DFT results

HSE06 predicts that Ba2Ag3Se2P2 (I4/mmm) (remark: doubtful: it includes the strain energy of another functional's geometry) has a ΔE_f of -0.64 eV per atom.

r2SCAN+D3(BJ)-ATM gives tetragonal Ba2RuZnO6 (I4/mmm) (in the Sr2RuZnO6 lattice) a net magnetization of 0.20 μB per atom.

SG4 predicts that tetragonal Hf6ZrTiN2 (P4/mmm) (P4/mmm ordering, 33% unlike pairs) has a calculated band gap E_g of 0.00 eV.

r2SCAN gives Cu3SbS4 (Amm2) (Ima2 order) (remark: doubtful: a label or description may not fit the structure that was computed) a ΔE_f of -0.26 eV per atom. In experiments on Cu3SbS4 (I-42m), the formation enthalpy is -248 kJ/mol, or -0.321 eV/atom (powder, 298 K, EMF).